Computed values

1. RbZn4P3 (space group R-3m, No. 166): r2SCAN cell volume per atom 21 Å3/atom; vs lab value: RbZn4P3 (P4/mmm): volume = 20.74 Å³/atom (200 K, diffraction)
2. ThNb2O7 (space group Cmcm, No. 63): r2SCAN cell volume per atom 13 Å3/atom
3. Rh3Tl2S2 (space group R-3m, No. 166): r2SCAN cell volume per atom 19 Å3/atom
4. CaMg7In8Se16S4 (space group P3m1, No. 156): HSE06+D3 cell volume per atom 24 Å3/atom
5. Ca4SnS5 (space group I4/mmm, No. 139): r²SCAN+rVV10 cell volume per atom 23 Å3/atom
6. LiFeSnO4 (space group Imma): HSE06 cell volume per atom 11 Å3/atom
7. Li2TmPd2 (space group I4/mmm): r2SCAN cell volume per atom 17 Å3/atom
8. Sr3WN4 (space group P-421c): r²SCAN+rVV10 cell volume per atom 17 Å3/atom
9. Hf3CuN (space group Cmcm, No. 63): r2SCAN cell volume per atom 16 Å3/atom
10. Zr5Pb3S (space group P6_3/mcm, No. 193): r2SCAN cell volume per atom 22 Å3/atom
11. CdZn7Ni8O16 (space group R-3m, No. 166): r²SCAN+U cell volume per atom 10 Å3/atom
12. SrNi4Sn2 (space group I4/mcm, No. 140): PBEsol cell volume per atom 17 Å3/atom
13. SrPdGa3 (space group Cmcm, No. 63): r²SCAN+rVV10 cell volume per atom 20 Å3/atom
14. Gd8TaNb7O32 (space group C2, No. 5): r2SCAN cell volume per atom 13 Å3/atom
15. URuSb2 (space group P4/nmm): r²SCAN+rVV10 cell volume per atom 22 Å3/atom
16. Ag4CdSi2S7 (space group Cc): r2SCAN cell volume per atom 22 Å3/atom
17. KAg7Cd4Si4S16 (space group P1, No. 1): r²SCANh cell volume per atom 23 Å3/atom
18. Sr16MnCr7Sb8O48 (space group I4/m): HSE06 cell volume per atom 12 Å3/atom
19. Sc3GeSe2 (space group C2/m, No. 12): r2SCAN cell volume per atom 21 Å3/atom
20. YCrOSe2 (space group C2/m): r2SCAN cell volume per atom 18 Å3/atom
21. CsLa3O5 (space group Pnma, No. 62): HSE06 cell volume per atom 21 Å3/atom
22. Lu2TiO5 (space group Pnma, No. 62): r2SCAN cell volume per atom 13 Å3/atom
23. Sc6SbSe5 (space group C2/m, No. 12): r2SCAN cell volume per atom 21 Å3/atom
24. NiSn3Ge8Te12 (space group P1, No. 1): r²SCAN+rVV10 cell volume per atom 28 Å3/atom
25. Ba2SrAl3N5 (space group P-1), no spin: r2SCAN cell volume per atom 16 Å3/atom
26. MnRu6Si5 (space group P-3m1, No. 164): r2SCAN cell volume per atom 13 Å3/atom
27. CrGa15Si8Te8 (space group C2, No. 5): r²SCAN+rVV10 cell volume per atom 25 Å3/atom
28. Hg2GeSe4 (space group I-4, No. 82): r²SCANh cell volume per atom 27 Å3/atom; vs lab value: volume = 25.87 Å³/atom (150 K, diffraction)
29. Zr3NiC (space group Cmcm, No. 63): r2SCAN cell volume per atom 17 Å3/atom
30. Y8Al7RhO24 (space group P-1): r²SCAN0 cell volume per atom 10 Å3/atom
31. Zn3Al2Te6 (space group C2, No. 5): r2SCAN cell volume per atom 30 Å3/atom
32. HfTiRe (space group P4/nmm): r2SCAN cell volume per atom 18 Å3/atom